DFT results

tetragonal Al3Fe2Ca in P4/mmm, in the CaRu2Al3 lattice | HISS | DOS near EF (about ±0.2 eV) 0.202 states/eV per atom | spin polarization around the Fermi energy -6.72 % | largest single-site spin moment (m_max) 2.793 Bohr magnetons
orthorhombic WGeSi in F222 | SevenNet-l3i5 (machine-learned potential) (remark: doubtful: it relaxed to a cell whose proportions differ from the given one's by over 8%) | lowest optical phonon frequency at Γ (imaginary shown as negative) 88.24 cm-1
monoclinic Ta3Ti in C2/m | r2SCAN | calculated bandgap 0.00 eV
cubic RhScLiSb in F-43m | LDA | volume 15.7 Å^3/atom
tetragonal AgPtRhNb in I-4m2 | SevenNet-0 (machine-learned potential) | volume 16.1 Å^3/atom
tetragonal LaVO4 in I41/amd | LDA | volume 14.5 Å^3/atom; vs experimental value: LaVO4 (P21/c): volume = 13.91 Å³/atom (diffraction)
cubic ordered Ba0.5Ca0.5 in Fd-3m, in the BaSr lattice | PBEsol | calculated bandgap 0.00 eV
tetragonal ordered Ba0.5Sr0.25Ca0.25 in P4mm | r2SCAN+SOC | volume 57.1 Å^3/atom
Co2Ni2GePb in P4mm | MACE-MPA-0 (machine-learned potential) (remark: without LO-TO splitting) | maximum zone-center phonon frequency (no LO-TO splitting) 251 cm-1
YAuSn in P63mc | r2SCAN | calculated bandgap 0.00 eV
tetragonal ordered Ta0.5Nb0.5W0.5Mo0.5 in I4/mmm, -1% (001) biaxial strain | MACE-MPA-0 (machine-learned potential) (remark: without LO-TO splitting) | maximum zone-center phonon frequency (no LO-TO splitting) 232 cm-1
tetragonal Ga3CuAs2Te2 in P-4m2, +1% biaxial (110) strain at constant perpendicular cell length | PBEsol (remark: without LO-TO splitting) | maximum zone-center phonon frequency (no LO-TO splitting) 247 cm-1
cubic barium aluminum niobate in Fm-3m | PBEsol | volume 12.5 Å^3/atom
monoclinic BeMgSe2 in Cm | PET-OMat-S (machine-learned potential) | K0 56 GPa
zinc-blende Si0.5Ge0.5, +1.2% (110) biaxial strain | GFN1-xTB (tight binding) (remark: without LO-TO splitting) | maximum zone-center phonon frequency (no LO-TO splitting) 327 cm-1; vs experimental value: Si0.5Ge0.5 (diamond-type random alloy, Fd-3m): highest zone-centre phonon = 490 cm⁻¹ (film, 300 K, Raman scattering)
tetragonal Rh3TaTi2 in P4/mmm | LDA (remark: doubtful: it includes the strain energy of another functional's geometry) | formation energy from the elements -0.65 eV per atom
hexagonal AlTi2 in P63/mmc | PBEsol | formation energy from the elements -0.32 eV per atom
orthorhombic Pb2W6GeP3 in Cmm2 | PET-OMAD-S (machine-learned potential) | volume 16.7 Å^3/atom
rhombohedral Co3PdSi4 in R3 | r2SCAN | formation energy from the elements -0.39 eV per atom
triclinic NbSe2Br2 in P-1 | SevenNet-l3i5+D3(BJ) (machine-learned potential) (remark: without LO-TO splitting) | maximum zone-center phonon frequency (no LO-TO splitting) 338 cm-1
monoclinic Hg2Zn4Se2TeS3 in C2 | r2SCAN | calculated bandgap 0.90 eV
tetragonal InPd2Pt in P4/mmm | rev-vdW-DF2 | lowest optical phonon frequency at Γ (imaginary shown as negative) 111.3 cm-1
trigonal ordered W0.75Mo0.25S0.75Se1.25 in P3m1 | r2SCAN+D3(BJ) | volume 19.5 Å^3/atom
trigonal Si5Ge in P3m1 | GFN1-xTB (tight binding) | volume 22.3 Å^3/atom